According to GAM, Ta5As2P3 in P-6m2 has a density of states N(E) averaged over approximately E_F ± 0.4 eV of 0.170 states/eV per atom.
At the r2SCAN+SOC level, the (100) surface of CsBi2F7 in Cmmm (10.9 Å film) shows an ionization energy of 6.67 eV.
According to r2SCAN, the MoZrSi(010) surface in Pnma (3.5 Å film) has a density of states N(E) averaged over approximately E_F ± 0.2 eV of 0.681 states/eV per atom.
According to PBEsol, Sn7HfB4N4 in Cm has a calculated E_gap of 0.00 eV.
According to HSE06, a neutral copper vacancy defect (Vac_Cu) (next to 9 Al and 3 Mo) in Al8Cu2MoNb in P312 (36-atom cell, from the pure elements) (remark: doubtful: it includes the strain energy of another functional's geometry) has a defect formation enthalpy ΔH_f of 1.25 eV.
At the HSE06 level, the Ba2Li2PSb(11-20) surface in P-6m2 (7.0 Å film) shows an ionization energy of 3.17 eV.
At the HSE12s level, the Mo7V5(100) surface in C2/m (6.5 Å film) shows a workfunction of 4.77 eV.
According to optPBE-vdW, a substitutional cobalt impurity at the titanium site (Co_Ti) in TiO2-II (12.5% Co) (remark: doubtful) has a calculated largest spacing between adjacent energy levels near the Fermi level of 0.673 eV. As measured, TiO2 (Pbcn) has a band gap of 3.18 eV (powder, nanostructure, valence-loss EELS and UV-VIS diffuse reflectance).
According to PBEsol, a substitutional germanium impurity at the antimony site (Ge_Sb) (7-fold site) in BaSbH in P1 (1 in 12) has a unit-cell parameter a of 5.355 Å, a b lattice parameter of 5.419 Å, a lattice constant c of 6.512 Å, an average distance from the impurity site to its closest neighbour of 2.742 Å and a relative variation of the volume per atom of -1.054 %.
According to PBEsol, the Cu2USi2(100) surface in I4/mmm (5.8 Å film) has a workfunction of 4.12 eV.
According to r2SCAN, neutral hydrogen in an interstitial position (H_i) in CoTa4P in P4/mcc (24-atom cell) has a displacement d_max of the most displaced host atom of 0.075 Å.
At the PET-OMat-S (machine-learned potential) level, the InRuSc2(110) surface in P4/mmm (4.6 Å film) shows a surface energy of 1.29 J/m².
At the HSE06 level, the (110) surface of Sr2SnO4 in Cmce (13.0 Å film) shows an ionization energy of 6.24 eV.
According to r2SCAN+SOC, a neutral Hf interstitial in HfPtGa6 in R-3m (32-atom cell) has a density of states N(E) averaged over approximately E_F ± 0.4 eV of 0.319 states/eV per atom.
According to HSE06, Zr2Si in P-62m has a calculated E_gap of 0.00 eV. Measurements on Zr2Si (tetragonal, I4/mcm) find a band gap of 0 eV (metallic, no gap).
According to HSE06, GaRh2Ir4Mo in P4/mmm has a C33 of 514.9 GPa, a C44 of 242.5 GPa, a frequency of the highest optical mode at Γ in the computed cell of 223.7 cm^-1, an excess enthalpy over a mechanical mixture of P4/mmm MoRh6Ga and P4/mmm MoIr6Ga of -11.23 meV atom⁻¹, a Poisson's ratio (Hill) of 0.258 and a polycrystalline longitudinal sound velocity of 5.799 km/s.
At the r2SCAN level, ZrSn3S5BrTe2 in Cm (close pair) (remark: doubtful: the reference from which the result counts may be unsound) shows a defect–defect interaction energy (negative if attractive) of -0.073 eV.
At the r2SCAN level, V4Ru3Co in P4/mmm shows a density of states N(E) averaged over approximately E_F ± 0.4 eV of 0.945 states/eV per atom, a degree of spin polarisation around E_F of 60.73 % and a max. atomic spin moment m_s of 1.507 Bohr magnetons.
At the LDA level, the (10-10) surface of U2Co3Si in P63/mmc (4.4 Å film) shows a density of states N(E) averaged over approximately E_F ± 0.2 eV of 2.012 states/eV per atom, a degree of spin polarisation around E_F of 38.82 % and a max. atomic spin moment m_s of 1.502 Bohr magnetons.
At the PBEsol level, V2Ta2C3 in P-1 shows a density of states N(E) averaged over approximately E_F ± 0.4 eV of 0.484 states/eV per atom.
According to SevenNet-l3i5 (machine-learned potential), PdLaMg2 in Cmcm has a shear modulus (VRH average) of 11.84 GPa, a VRH Young's modulus of 33.04 GPa, a Poisson's ratio (Hill) of 0.395, a polycrystalline longitudinal sound velocity of 3.659 km/s, an isotropic aggregate V_S of 1.524 km/s and a θ_D from the mean sound velocity of 178.1 K.
According to r2SCAN, the InHf6N(11-20) surface in R-3 (8.4 Å film) has a workfunction of 3.66 eV.
At the PBEsol level, SnFeNbLi in F-43m shows a bulk modulus K of 157 GPa.
At the HSE06 level, Ge substituting for As (site 1 of 2) in Al3PAs2 in P63mc (1 in 16) (remark: doubtful: it includes the strain energy of another functional's geometry) shows a substitutional energy of 2.29 eV.
According to MACE-MPA-0 (machine-learned potential), a neutral Ni-on-Cd antisite in La2NiCdSb4 in P-4m2 (32-atom cell, from the pure elements) has a defect formation enthalpy ΔH_f of -0.46 eV.
At the rSCAN level, a neutral germanium vacancy defect (Vac_Ge) in HfGeSiN4 in I2_12_12_1 (28-atom cell) (remark: doubtful: the cell, or its vacuum, may be too small for this result) shows a total spin magnetic moment of the cell of 2 Bohr magnetons and a max. atomic spin moment m_s of 0.502 Bohr magnetons.
At the PBEsol level, a neutral oxygen vacancy defect (Vac_O) (next to 1 Hf and 2 Nb) in TiNb2HfO8 in C2 (36-atom cell, from the pure elements) (remark: doubtful) shows a defect formation enthalpy ΔH_f of 5.71 eV.
According to r2SCAN, S substituting for P (4-fold site) in RbZn4P3 in R-3m (1 in 12) has a unit-cell parameter a of 4.061 Å, a lattice constant c of 34.64 Å, a mean dopant–neighbour distance over the 4 closest atoms of 2.488 Å and a relative variation of the volume per atom of 0.034 %.
According to AM05, the BiCdKCl6(11-20) surface in P312 (10.4 Å film) has a CBM depth below vacuum of 3.77 eV.
According to HSEsol, the Pb3SSe2(100) surface in P2_1/m (14.8 Å film) has a CBM depth below vacuum of 3.97 eV.
According to HLE17, Sn substituting for Mn in MnFe2Si in Fm-3m (1 in 8) has a density of states N(E) averaged over approximately E_F ± 0.4 eV of 0.962 states/eV per atom, a degree of spin polarisation around E_F of -52.30 %, a total spin magnetic moment of the cell of 51.42 Bohr magnetons and a max. atomic spin moment m_s of 3.163 Bohr magnetons.
According to LDA, SnBe2GeP4 in I-4 (remark: doubtful: it includes the strain energy of another functional's geometry) has a ΔE_f of -0.25 eV atom⁻¹.